Calculated properties

Crystal & Symmetry & System & measured & Functional & Remark & Result \\
\hline
Au3CuNi2Sn2 intermetallic & Amm2, No. 38 & uniaxial strain ε = -1.2% along [100] & - & DFT (PBEsol) & - & longest Sn bond length in the first coordination shell 2.915 Å; average transverse strain 0.638 % \\
Al3PAsSb & Imm2, No. 44 & at the lattice parameters of Ga3PAsSb & - & r2SCAN meta-GGA & - & calculated band gap 1.37 eV \\
ordered Sn0.25Ge0.75 & P63mc, No. 186 & (0001) biaxial strain, ε = -0.5% & - & r2SCAN meta-GGA & - & lowest q = 0 optical phonon frequency ν_opt (minus sign if imaginary) 41.41 1/cm \\
barium iridium oxide (Ba2IrO4) & I4/mmm, No. 139 & uniaxial strain ε = +3% along [100] & - & MACE-MPA-0 (machine-learned potential) & - & lowest q = 0 optical phonon frequency ν_opt (minus sign if imaginary) 63.90 1/cm \\
NaCl-type lutetium monosulfide & - & - & volume = 18.82 Å³/atom (diffraction) & r²SCAN+rVV10 & - & mean atomic volume 19.2 Å³/atom \\
ordered Zr0.5Ti0.5N & R-3m, No. 166 & (0001) biaxial strain, ε = -0.8% & - & DFT (PBE) & - & strain perpendicular to the (0001) plane 0.646 % \\
CoAu2Ag intermetallic & Pmm2, No. 25 & (001) biaxial strain, ε = +1.5% & - & DFT (PBE) & - & calculated band gap 0.00 eV \\
NaO & P-62m & -1.6% biaxial strain in the (11-20) plane & unstrained NaO (P-62m): volume = 12.48 Å³/atom (diffraction) & DFT-LDA & - & mean atomic volume 11.2 Å³/atom \\
GeInSbTe4 & I-4m2, No. 119 & - & - & DFT (PBE) & - & formation energy -0.06 eV/atom \\
Tl2CdSe2O6 & R-3m, No. 166 & - & - & revTPSS & doubtful & electron effective mass 0.75 mₑ \\
ordered GeS0.25Se0.75 & Pmm2, No. 25 & - & - & r²SCAN+rVV10 & doubtful & hole effective mass (harmonic mean over directions) 0.116 mₑ \\
PbGe3 & P-4m2 & on the lattice of SnGe3 & - & DFT (PBEsol) & - & Voigt–Reuss–Hill shear modulus 26.93 GPa; VRH Young's modulus 70.93 GPa; C11 102.3 GPa; C12 40.35 GPa; C13 51.43 GPa; C33 90.06 GPa \\
gallium indium oxide (GaInO3) & R3c, No. 161 & (0001) biaxial strain, ε = +1.5% & unstrained GaInO3 (P63/mmc): volume = 11.42 Å³/atom (diffraction) & WC & - & mean atomic volume 11.4 Å³/atom \\
rutile FeF2 & P42/mnm & - & ordered moment = 4 μB (for Fe, 23 K) & r2SCAN meta-GGA & - & Voigt–Reuss–Hill shear modulus 34.87 GPa; VRH Young's modulus 94.85 GPa; maximum local spin moment 3.683 μ_B; νH 0.360; longitudinal sound velocity vl (polycrystalline) 6.068 km/s \\
LaIr2 & Fd-3m & +2.4% uniaxial strain along [110] & - & DFT (PBE) & - & density of states within about 0.2 eV of the Fermi energy 0.574 states/eV per atom; strain-induced change in total energy 6.021 meV per atom; σ_uniaxial (tensile > 0) 4.162 GPa \\
HfTi2NbO8 & Cmmm & - & - & DFT (PBE) & - & calculated band gap 0.00 eV \\